{"formula": "ordered Sn0.375Si0.625", "sg": "P-43m, no. 215", "xc": "r2SCAN meta-GGA", "remark": "doubtful: it includes the strain energy of another functional's geometry", "formation energy [eV per atom]": 0.14}
{"formula": "2H-AsGa", "xc": "HSE06@PBE", "calculated band gap [eV]": 1.21, "expt.": "AsGa (cubic, F-43m): band gap 1.4 eV (298 K)"}
{"formula": "BrNbP", "sg": "P3m1, no. 156", "xc": "DFT-LDA", "density of states within about 0.2 eV of the Fermi level [states/eV per atom]": 0.837}
{"formula": "cubic perovskite AlLaO3", "xc": "PBE+D3", "shear modulus (Hill average) [GPa]": 137.9, "Young's modulus (Hill average) [GPa]": 333.4, "energy relative to the Imma structure [meV/atom]": 3.05, "Poisson's ratio (Hill average)": 0.209, "longitudinal speed of sound in a polycrystal [km/s]": 7.606}
{"formula": "Ga4Te2SeS", "case": "sheet, +1.2% biaxial strain in its plane", "xc": "HSE06@PBE", "remark": "doubtful", "ionization potential [eV]": 5.86}
{"formula": "B2Lu2Mn3P4", "sg": "Cmmm, no. 65", "xc": "GGA-PBE", "volume [Å³ per atom]": 13.2}
{"formula": "Bi2O2Te", "sg": "I4/mmm, no. 139", "xc": "GGA-PBEsol", "density [g/cm³]": 9.651, "mean distance to the nearest neighbour [Å]": 2.549, "lattice constant a [Å]": 3.968, "lattice constant c [Å]": 12.62, "mean distance from the Te site to its 20 nearest neighbours [Å]": 3.645, "expt.": "a = 3.98, c = 12.7 Å (tetragonal layered)"}
{"formula": "Cd3STe5Zn3", "sg": "P3m1, no. 156", "xc": "PBEsol+D3(BJ)", "mean electron effective mass [electron masses]": 0.10}
{"formula": "ordered Mg0.5Zn0.5O", "sg": "P-4m2, no. 115", "case": "+1.2% biaxial strain in the (100) plane", "xc": "DFT-LDA", "energy relative to the unstrained cell [meV/atom]": 2.453, "mean in-plane stress, positive in tension [GPa]": 2.786}
{"formula": "B20 CoSi", "sg": "P213", "case": "at 12 GPa", "xc": "RPBE", "volume [Å³ per atom]": 10.6}
{"formula": "Hf2O8TiZr", "sg": "P-42m, no. 111", "case": "+1.5% biaxial strain in the (001) plane", "xc": "GLLB-SC", "calculated band gap [eV]": 5.69}
{"formula": "ordered Cd0.4Mg0.6O", "sg": "I-4m2, no. 119", "xc": "r2SCAN meta-GGA", "remark": "doubtful: it includes the strain energy of another functional's geometry", "formation energy [eV per atom]": -2.19}
{"formula": "Ni2AsBr", "sg": "P3m1", "case": "at 4 GPa", "xc": "DFT-LDA", "net magnetic moment [μB per atom]": 0.18}
{"formula": "BaCaHf2O6", "sg": "Pmm2, no. 25", "xc": "DFT-LDA", "volume [Å³ per atom]": 13.6}
{"formula": "AlAs3Ni7Tm2", "sg": "I-4m2, no. 119", "xc": "GGA-PBE", "lattice constant a [Å]": 3.951, "lattice constant c [Å]": 24.58}
{"formula": "B2NP", "sg": "P3m1, no. 156", "xc": "DFT-LDA", "shear modulus (Hill average) [GPa]": 201.3, "Young's modulus (Hill average) [GPa]": 466.3, "elastic constant C11 [GPa]": 486.2, "elastic constant C12 [GPa]": 84.92, "elastic constant C13 [GPa]": 59.90}